DFT results

HSE06 run on Cu2CaGeTe4 (space group I-42m), -2.4% biaxial strain in the (100) plane, other dimensions held finished: mean nearest-neighbour distance = 2.632 angstrom, minimum first-shell coordination distance d_min of Ge = 2.568 angstrom, longest Ge–neighbour distance in the first coordination sphere = 2.568 angstrom
LDA run on TiS2 (space group P42/mnm), at 4 GPa (remark: without LO-TO splitting) finished: ω_max(Γ) = 445 1/cm
r2SCAN+rVV10 run on Ti3Ru (space group Cmcm) finished: atomic volume = 15.5 A^3/atom
HSE06 run on hafnium nitride (Hf4N) (space group Pm-3m) (remark: doubtful: it includes the strain energy of another functional's geometry) finished: E_form = -0.70 eV per atom
LDA run on In5PAsSb3 (space group R3m) finished: atomic volume = 30.6 A^3/atom
PBEsol run on CdMgSSe (space group Cm) finished: Debye temperature from elastic constants = 224.5 K
HISS run on Zr4Ti4Si3Ge (space group I4mm) finished: calculated band gap = 0.00 eV
PBEsol run on hafnium niobium carbide (HfNb3C4) (space group Pm-3m) finished: E_form = -0.75 eV per atom
r2SCAN run on KRbI2O6 (space group Pm) finished: E_form = -1.04 eV per atom
HSE06 run on cesium rubidium gold fluoride (CsRbAu2F8) (space group Imm2) finished: E_form = -1.82 eV per atom
r2SCAN run on FrCsTiCl6 (space group F-43m) finished: average high-frequency dielectric constant = 2.997, static refractive index n(0) averaged over directions = 1.731, optical anisotropy Δn (ne − no) = 0.000
PET-MAD-S 1.6 (machine-learned potential) run on indium telluride (InTe) (space group Pnnm) (remark: doubtful: it relaxed to a cell whose proportions differ from the given one's by over 8%) finished: highest Γ-point phonon frequency of the simulation cell = 198.8 1/cm
PET-OMAD-S (machine-learned potential) run on lead zinc selenide (PbZnSe2) (space group I-42d) (remark: doubtful: it relaxed to a cell whose proportions differ from the given one's by over 8%) finished: lowest optical phonon frequency at Γ (imaginary shown as negative) = 40.46 1/cm
WC run on magnesium zinc chloride (MgZnCl4) (space group I-4) (remark: doubtful: it relaxed to a cell whose proportions differ from the given one's by over 8%) finished: atomic volume = 24.3 A^3/atom
LDA run on rutile PbO2, (110)-plane biaxial strain: +1% finished: lowest optical phonon frequency at Γ (imaginary shown as negative) = 39.86 1/cm
r2SCAN run on BaAl2Ge2O8 (space group P-3) finished: calculated smallest valence-to-conduction band gap at the same k-point = 4.858 eV
r2SCAN run on Ga2PN (space group P4/mmm), (001)-plane biaxial strain: +1.2% finished: a-axis length = 3.397 angstrom, c lattice constant = 4.696 angstrom, density = 5.651 g/cm^3, mean nearest-neighbour distance = 2.348 angstrom, minimum first-shell coordination distance d_min of P = 2.348 angstrom, longest P–neighbour distance in the first coordination sphere = 2.402 angstrom
PBEsol run on BaYAgSSe2 (space group Cmcm) finished: polycrystalline transverse sound velocity = 2.321 km/s, Debye temperature from elastic constants = 263.2 K
r2SCAN+D3(BJ) run on Na2AgNbO4 (space group I-42m) finished: CBM effective mass = 0.64 m0
r2SCAN run on Zn8Sn3GeO16 (space group Cm) finished: E_form = -1.61 eV per atom
r2SCAN+SOC run on hafnium molybdenum tin sulfide (HfMoSn2S8) (space group C2/m), at 0.5 GPa finished: atomic volume = 22.8 A^3/atom
HSE06 run on Ir4Pd2In5Ga intermetallic (space group I4/mmm) finished: near-Fermi-level density of states (DOS, window half-width ≈ 0.4 eV) = 0.193 states/eV per atom, ΔE_mix vs. P4/mmm Ir2PdGa3 and P4/mmm Ir2PdIn3 = 5.922 meV atom⁻¹
OFR2 run on MgMnPt4Au2N2 (space group I4/mmm) (remark: not the ground state) finished: total magnetic moment per atom = 0.37 μB per atom
PBEsol run on BaCoSO (space group P21/m) finished: largest single-site spin moment (m_max) = 1.728 μB [observed: BaCoSO (Cmcm): ordered moment = 2.75 μB (for Co, at 3.5 K, by neutron diffraction, on a powder)]
PET-MAD-S 1.6 (machine-learned potential) run on Pb5Se4Te (space group R-3m), at 6 GPa finished: lowest optical phonon frequency at Γ (imaginary shown as negative) = 36.89 1/cm
optPBE-vdW run on PdAuAgSn intermetallic (space group I-4m2) finished: atomic volume = 18.7 A^3/atom
vdW-DF2 run on K2CaSnS4 (space group P2/m) finished: E_form = -1.49 eV per atom
PBEsol run on FrRbNa2OBr2 (space group I4mm) finished: bulk elastic modulus = 14 GPa
HSE06 run on NbPt intermetallic (space group P4/mmm) finished: bulk elastic modulus = 256 GPa
PBEsol run on Cs2CaZn2Se3S (space group Cm), keeping the Cs2SrZn2Se3S lattice finished: lowest optical phonon frequency at Γ (imaginary shown as negative) = 42.19 1/cm
r2SCAN run on RbHI2 (space group I4/mcm) finished: CBM effective mass = 0.73 m0
PET-OMat-S (machine-learned potential) run on cesium rubidium phosphide (CsRb2P) (space group Fm-3m) finished: atomic volume = 39.2 A^3/atom